Computed values

Crystal & Symmetry & System & Method & Remark & Result & experiment \\
\hline
beta-tellurium trioxide & - & +3% uniaxial strain along [0001] & PET-OMAD-S (machine-learned potential) & - & directionally averaged lattice thermal conductivity κ$_{L}$ at room temperature 40.54 W/(m K); phonon thermal conductivity κ$_{ph}$ in the plane normal to c at room temperature 34.87 W/(m K); lattice thermal conductivity κ$_{L}$ along c at room temperature 51.89 W/(m K); directionally averaged lattice thermal conductivity at room temperature without isotope scattering 42.16 W/(m K) & - \\
trigonal In$_{2}$AlP$_{2}$As & No. 156 & -1.5% biaxial strain in the (0001) plane & PET-MAD-S 1.6 (machine-learned potential) & - & directionally averaged lattice thermal conductivity κ$_{L}$ at room temperature 33.24 W/(m K); phonon thermal conductivity κ$_{ph}$ in the plane normal to c at room temperature 36.25 W/(m K); lattice thermal conductivity κ$_{L}$ along c at room temperature 27.22 W/(m K); directionally averaged lattice thermal conductivity at room temperature without isotope scattering 33.33 W/(m K) & - \\
AlBN2 & Pmn21 & at 4 GPa & PET-OMat-S (machine-learned potential) & - & directionally averaged lattice thermal conductivity κ$_{L}$ at room temperature 66.18 W/(m K); directionally averaged lattice thermal conductivity at room temperature without isotope scattering 67.59 W/(m K) & - \\
tetragonal In$_{2}$GaP$_{3}$ & No. 119 & at 2 GPa & PET-OMat-S (machine-learned potential) & - & directionally averaged lattice thermal conductivity κ$_{L}$ at room temperature 38.75 W/(m K); phonon thermal conductivity κ$_{ph}$ in the plane normal to c at room temperature 42.60 W/(m K); directionally averaged lattice thermal conductivity at room temperature without isotope scattering 39.58 W/(m K) & - \\
trigonal MgZnS$_{2}$ & No. 156 & +1% uniaxial strain along [1-100] & PET-MAD-S 1.6 (machine-learned potential) & - & directionally averaged lattice thermal conductivity κ$_{L}$ at room temperature 17.87 W/(m K); phonon thermal conductivity κ$_{ph}$ in the plane normal to c at room temperature 19.24 W/(m K); lattice thermal conductivity κ$_{L}$ along c at room temperature 15.14 W/(m K); directionally averaged lattice thermal conductivity at room temperature without isotope scattering 18.72 W/(m K) & - \\
tetragonal Ga$_{2}$AlP$_{3}$ & No. 119 & - & PET-OMat-S+D3(BJ) (machine-learned potential) & - & directionally averaged lattice thermal conductivity κ$_{L}$ at room temperature 47.58 W/(m K); phonon thermal conductivity κ$_{ph}$ in the plane normal to c at room temperature 51.47 W/(m K); directionally averaged lattice thermal conductivity at room temperature without isotope scattering 48.89 W/(m K) & - \\
PbNb2O6 & C2/m & - & r2SCAN & doubtful & directionally averaged lattice thermal conductivity κ$_{L}$ at room temperature 2.205 W/(m K); directionally averaged lattice thermal conductivity at room temperature without isotope scattering 2.208 W/(m K) & - \\
half-Heusler LuNiSb & No. 216 & - & PBEsol & - & directionally averaged lattice thermal conductivity κ$_{L}$ at room temperature 12.32 W/(m K); directionally averaged lattice thermal conductivity at room temperature without isotope scattering 12.53 W/(m K) & thermal conductivity 5.9 W/(m K) (polycrystal, 300 K, less the electrons' part, laser flash) \\
RbLiCdS2 & I-4m2 & - & r2SCAN & - & directionally averaged lattice thermal conductivity κ$_{L}$ at room temperature 1.282 W/(m K); phonon thermal conductivity κ$_{ph}$ in the plane normal to c at room temperature 1.563 W/(m K); lattice thermal conductivity κ$_{L}$ along c at room temperature 0.722 W/(m K); directionally averaged lattice thermal conductivity at room temperature without isotope scattering 1.294 W/(m K) & - \\
wurtzite magnesium oxide & - & - & r2SCAN & - & directionally averaged lattice thermal conductivity κ$_{L}$ at room temperature 111.2 W/(m K); phonon thermal conductivity κ$_{ph}$ in the plane normal to c at room temperature 101.4 W/(m K); lattice thermal conductivity κ$_{L}$ along c at room temperature 130.6 W/(m K); directionally averaged lattice thermal conductivity at room temperature without isotope scattering 123.6 W/(m K) & MgO (Fm-3m): thermal conductivity 36 W/(m K) (filler material), thermal conductivity 38 W/(m K) (polycrystal, 311 K, spectroscopically pure), thermal conductivity 37.7 W/(m K) (298 K) \\
PbAg$_2$BeS$_4$ & I$\bar{4}$ & - & r2SCAN & doubtful & directionally averaged lattice thermal conductivity κ$_{L}$ at room temperature 1.015 W/(m K); lattice thermal conductivity κ$_{L}$ along c at room temperature 0.864 W/(m K); directionally averaged lattice thermal conductivity at room temperature without isotope scattering 1.018 W/(m K) & - \\
tetragonal MgZnTe$_{2}$ & No. 115 & +2.4% uniaxial strain along [001] & r2SCAN & - & directionally averaged lattice thermal conductivity κ$_{L}$ at room temperature 11.98 W/(m K); phonon thermal conductivity κ$_{ph}$ in the plane normal to c at room temperature 12.36 W/(m K); lattice thermal conductivity κ$_{L}$ along c at room temperature 11.21 W/(m K); directionally averaged lattice thermal conductivity at room temperature without isotope scattering 12.49 W/(m K) & - \\